First-principles data

tetragonal LuCoGa5 [P4/mmm, no. 123] by DFT (PBEsol) -> DOS near EF (about ±0.2 eV) 0.296 states/eV per atom
In2AlN3 [Immm] by WC -> electron effective mass 0.13 m₀
orthorhombic ordered PbS0.2Se0.8 [Immm, no. 71], +3.6% uniaxial strain parallel to [001] by mBJ -> calculated band-gap energy 0.8 eV
bcc Ti, under 2 GPa pressure by EAM (force field) -> cell volume per atom 18 A^3/atom [observed: Ti (Im-3m) at ambient pressure: volume = 17.68 Å³/atom (298 K, diffraction)]
PbTi2NbO6 [R32] by r2SCAN meta-GGA -> DOS near EF (about ±0.2 eV) 0.299 states/eV per atom, spin polarisation in the vicinity of the Fermi level 67.68 %, largest single-site spin moment (m_max) 0.518 μB
KBe2BO3F2 [R-3c] by PBE+D3 -> E_f -2.9 eV per atom
trigonal ordered Sn0.25Si0.25Ge0.5 [P3m1, no. 156], ordered P3m1 structure with 33% unlike-atom pairs by GFN1-xTB (tight binding) -> relative energy vs. the P3m1 ordering with 17% heteroatomic pairs -12.12 meV per atom
tetragonal ordered Sn0.125Ge0.125Si0.75 [P-42m, no. 111], under 1.5 GPa pressure by SevenNet-0 (machine-learned potential) (remark: without LO-TO splitting) -> highest optical phonon frequency at Γ 411 cm-1
monoclinic TaNbO5 [Cm, no. 8], (001) biaxial strain, ε = -2.25% by GLLB-SC -> electron effective mass 1.03 m₀
CaMgTe2 [P3m1], +1.2% biaxial strain in the (0001) plane by PBE0@PBE -> calculated direct band gap 3.669 eV
trigonal NbWMo2S8 [P3m1, no. 156], (0001) biaxial strain, ε = +0.75% by DFT-LDA (remark: doubtful: the average over energy may be far from the value at the Fermi level itself, and can even change the other way) -> DOS near EF (about ±0.4 eV) 0.189 states/eV per atom
ZnIn2SiO6 [P4/mmm] by DFT (PBEsol) -> cell volume per atom 10 A^3/atom